BSbO4 in I41/amd
functional: SevenNet-0 (machine-learned potential)
bulk modulus: 199 GPa

InGa2As3 in Imm2, on the lattice of InGa2P3
functional: DFT (PBE)
bulk modulus: 97 GPa

CaSnMoO6 in P312
functional: MACE-MPA-0 (machine-learned potential)
bulk modulus: 95 GPa

copper(II) oxide (CuO) in P42/mmc
functional: SevenNet-l3i5 (machine-learned potential)
bulk modulus: 140 GPa

Mg3SSe2 in Imm2
functional: DFT-LDA
bulk modulus: 52 GPa

cubic perovskite strontium hafnate
functional: DFT-LDA
bulk modulus: 192 GPa

cubic perovskite magnesium metatitanate
functional: DFT (PBEsol)
bulk modulus: 194 GPa
lab value: MgTiO3 (R-3): bulk modulus = 161 GPa (single crystal, high-pressure single-crystal X-ray diffraction)

La2RuAlO6 in P4/mmm
functional: SevenNet-l3i5 (machine-learned potential)
bulk modulus: 190 GPa

Zr5WN6 in C2/m
functional: MACE-MPA-0 (machine-learned potential)
bulk modulus: 262 GPa

TaNbCN in Cm
functional: MACE-MPA-0 (machine-learned potential)
bulk modulus: 323 GPa

LaNdH6 in R-3m
functional: PET-OMat-S (machine-learned potential)
bulk modulus: 79 GPa

Cd3ZnSeTe3 in R3m
functional: Stillinger-Weber (force field)
bulk modulus: 48 GPa

ordered Si0.5Ge0.5 in Imm2
functional: DFT (PBE)
bulk modulus: 74 GPa

diamond-cubic germanium
functional: CHGNet 0.3.0 (machine-learned potential)
bulk modulus: 54 GPa
lab value: bulk modulus = 77 GPa (diamond cubic)

ordered Ga0.5Al0.5P in P-4m2
functional: DFT-LDA
bulk modulus: 91 GPa

Pt3PdSi4 in Pm
functional: PET-OMAD-S (machine-learned potential)
bulk modulus: 179 GPa

Ca2TiCrO6 in P4/mmm
functional: PET-OMat-S (machine-learned potential)
bulk modulus: 169 GPa

ordered Ga0.5Al0.5As in P3m1
functional: DFT (PBE)
bulk modulus: 64 GPa

ordered Al0.5In0.5 in P4/mmm
functional: DFT (PBEsol)
bulk modulus: 55 GPa

MgCdSSe in Pmm2
functional: DFT (PBE)
bulk modulus: 50 GPa

pyrite-type PtP2 in Pa-3
functional: PET-OMAD-S (machine-learned potential)
bulk modulus: 171 GPa

Ba3Nb2SnO9 in Cmmm
functional: SevenNet-l3i5 (machine-learned potential)
bulk modulus: 144 GPa

Ta2NbN3 in P-6
functional: PET-OMat-S (machine-learned potential)
bulk modulus: 299 GPa

ScSbSTe2 in Cm
functional: PET-OMAD-S (machine-learned potential)
bulk modulus: 23 GPa